## orthorhombic barium silicide
HSE06 results
mean atomic volume: 29.1 A^3/atom
expt.: volume = 29.03 Å³/atom (diffraction)

## LiSiC2 in I-4m2
r2SCAN results
magnetic moment: 0.00 μ_B/atom

## NaAg<sub>3</sub>Ni<sub>2</sub>O<sub>6</sub> in R-3c, #167, temperature: 300
Boltzmann equation in PET-MAD, on a structure that the potential relaxed and DFT didn't results
directionally averaged lattice contribution to the thermal conductivity at 300 K (MLFF + BTE): 10.52 W/m-K
highest principal lattice thermal conductivity at 300 K from the Peierls–Boltzmann equation with a machine-learned force field: 13.42 W/m-K
lowest principal lattice thermal conductivity (LTC) at 300 K from a phonon BTE calculation with a machine learning potential (MLP): 9.07 W/m-K
max/min LTC anisotropy at 300 K (MLIP-BTE): 1.48
Tr(κ<sub>L</sub>)/3 of the isotope-pure crystal at 300 K from the phonon Boltzmann equation with an ML interatomic potential: 11.08 W/m-K
average phonon broadening relative to mode frequency at 300 K from the BTE with a machine-learning force field: 1.20 %

## PtPdNd2O5 in Pna2_1, orthorhombic
r2SCAN results
remark: 4f moments left out
magnetic moment: 0.00 μ_B/atom

## CdAs in Pbca, #61, temperature: 300
r2SCAN+rVV10 results
r2SCAN BTE lattice thermal conductivity along c at 300 K: 1.78 W/m-K

## NiCu<sub>3</sub>Ga<sub>4</sub>Al<sub>4</sub> in R3m, #160
r2SCAN results
hyperbolic bandwidth: 0.00 eV
C* value in CIELAB colour space: 4
lightness index L*: 83
a* (+ red, − green): 4
b*: 0.0
smallest eigenvalue of the plasma frequency tensor: 4.49 eV

## InSn2SbO8 in Immm
r2SCAN results
heat of formation: -1.77 eV/atom

## Cs<sub>2</sub>Mn<sub>2</sub>O<sub>3</sub> in P2<sub>1</sub>/c, #14, temperature: 300
Boltzmann equation in PET-OMat, on a structure that the potential relaxed and DFT didn't results
directionally averaged lattice contribution to the thermal conductivity at 300 K (MLFF + BTE): 1.50 W/m-K
highest principal lattice thermal conductivity at 300 K from the Peierls–Boltzmann equation with a machine-learned force field: 1.84 W/m-K
lowest principal lattice thermal conductivity (LTC) at 300 K from a phonon BTE calculation with a machine learning potential (MLP): 1.23 W/m-K
max/min LTC anisotropy at 300 K (MLIP-BTE): 1.49
Tr(κ<sub>L</sub>)/3 of the isotope-pure crystal at 300 K from the phonon Boltzmann equation with an ML interatomic potential: 1.50 W/m-K
average phonon broadening relative to mode frequency at 300 K from the BTE with a machine-learning force field: 5.50 %

## A15 triniobium germanide
r2SCAN results
mean atomic volume: 17.0 A^3/atom
expt.: volume = 17.25 Å³/atom (diffraction)

## MgBe<sub>3</sub>GeN<sub>4</sub> in P3m1, #156
r2SCAN results
remark: without LO-TO splitting
highest optical phonon frequency at Γ: 948 cm-1

## SrC<sub>3</sub>H in P-3m1, #164
r2SCAN results
remark: the magnetic order is undecided
magnetic moment: 0.05 μ_B/atom

## K2ZnSnSe4 in I-42m
r2SCAN results
calculated E<sub>gap</sub>: 2.20 eV

## Zr2RhIrGeTe in Pmm2, (021) surface
r2SCAN results
remark: may be polar
γ<sub>surf</sub>: 1.71 J m⁻²

## BeGa<sub>2</sub>O<sub>4</sub> in I-42d, #122, temperature: 300
Boltzmann equation in r2SCAN results
isotropic average of the lattice thermal conductivity tensor at 300 K (Boltzmann transport, r2SCAN meta-GGA): 24.52 W/m-K
minimum over directions of the lattice thermal conductivity κ<sub>l</sub> at 300 K from r2SCAN Boltzmann transport: 23.98 W/m-K
κ<sub>ph</sub> anisotropy ratio (max/min, 300 K, r2SCAN-BTE): 1.07
mean relative phonon linewidth at 300 K (BTE, r2SCAN): 0.63 %
off-diagonal share of the lattice thermal conductivity at 300 K from r2SCAN Boltzmann transport: 1.48 %

## Cu3Si in Pmmn, (001) surface
r2SCAN results
workfunction: 4.58 eV

## Ba<sub>3</sub>Y<sub>2</sub>Ge<sub>2</sub>Se<sub>4</sub> in R-3m, #166
r2SCAN+rVV10, from the optical spectrum results
free-carrier plasma frequency ω<sub>p</sub>: 2.47 eV

## Pd6ZnBi in P4/mmm, (113) surface
r2SCAN results
γ<sub>surf</sub>: 1.23 J m⁻²

## NaAgIn<sub>2</sub>Se<sub>4</sub> in P2/c, #13
r2SCAN's bands fitted to HSE06's (with spin-orbit coupling) results
E<sub>g</sub> of the adopted band structure in HSE06 with spin-orbit interaction: 0.83 eV

## SnGe<sub>2</sub>O<sub>6</sub> in P-31m, #162, temperature: 300
Boltzmann equation in PET-MAD, on a structure that the potential relaxed and DFT didn't results
ratio of coherences' conductivity κ<sub>C</sub> to total lattice thermal conductivity at 300 K (Boltzmann equation, machine-learned force field): 1.40 %
four-phonon scattering fraction for heat-carrying phonons at 300 K (BTE, MLIP): 2.3 %
MFP below which phonons contribute 50% of κ<sub>lat</sub> at 300 K (ML potential, BTE): 83.0 nm
κ<sub>ph</sub>(300 K) along a from Boltzmann transport with a machine-learned force field: 28.51 W/m-K
κ<sub>lat</sub> along the b axis at 300 K from the phonon Boltzmann equation with a machine-learned potential: 28.51 W/m-K
κ<sub>ph</sub> ∥ c (300 K, BTE, ML potential): 29.79 W/m-K

## YTe<sub>2</sub>S in Cmcm, #63
r2SCAN+rVV10 results
magnetic moment: 0.00 μ_B/atom

## PaCoC2 in P4/nmm
r2SCAN results
G: 141 GPa
Young's modulus E: 358 GPa

## InRhS<sub>3</sub> in I4<sub>1</sub>/amd, #141
r2SCAN results
bulk modulus B: 78 GPa

## Al<sub>5</sub>Nb<sub>3</sub>O<sub>12</sub> in P-3c1, #165
r2SCAN+rVV10 results
heat of formation: -3.01 eV/atom

## SbP in Pnma
r2SCAN+rVV10 results
heat of formation: 0.08 eV/atom